First-principles data

Q: What does GGA-PBEsol give for PdTiSi2 [#11]?
A: The cell volume per atom is 15 Å3/atom.

Q: What does GGA-PBEsol give for Co2NiCu2 [P3m1]?
A: The cell volume per atom is 11 Å3/atom.

Q: What does GGA-PBEsol give for ordered AlP0.5As0.5 [#25]?
A: The cell volume per atom is 22 Å3/atom.

Q: What does GGA-PBE give for omega-Ti (under an applied pressure of 2 GPa)?
A: The cell volume per atom is 17 Å3/atom.
In experiments on Ti (P63/mmc) at ambient pressure, the volume is 17.66 Å³/atom (diffraction).